First-principles data

rhombohedral NbTaLi2O6 (R3), (1,1) superlattice; RPBE (remark: doubtful); conduction-band effective mass: 1.37 m₀
monoclinic BiMg2Li2As (P2_1/m), (4,4) superlattice; LDA (remark: doubtful: it includes the strain energy of another functional's geometry); E_f: -0.55 eV atom⁻¹
indium monosulfide (InS), ultrathin sheet, 180°-twisted bilayer, S-on-S stacking; HSE06@PBE; ionisation energy: 6.70 eV
AgPtCuAl (P4/mmm), 1 + 1 superlattice; EAM (force field); V/N: 14.8 Å^3/atom
trigonal HgZnS2 (P3m1); PET-OMat-S (machine-learned potential); V/N: 23.4 Å^3/atom
Cu2InGaO4 (P-6m2), 2 + 2 superlattice; PBE; conduction-band effective mass: 0.46 m₀
orthorhombic LaTeBr (Pnma); HSE06; computed band-gap energy: 1.40 eV
HfTiC2 (C2/m); PET-OMat-S (machine-learned potential); K0: 234 GPa
tetragonal Al2SbAs (P-4m2), (2,2) superlattice; PBE; E_f: -0.30 eV atom⁻¹
rutile (titanium dioxide); PBEsol; V/N: 10.4 Å^3/atom [expt.: volume = 10.39 Å³/atom (diffraction)]
hexagonal InTaS2 (P-6m2); AM05; V/N: 20.4 Å^3/atom
WMoNi6 (P-6m2); revPBE; electronic density of states near the Fermi level (within about 0.4 eV): 0.949 states/eV per atom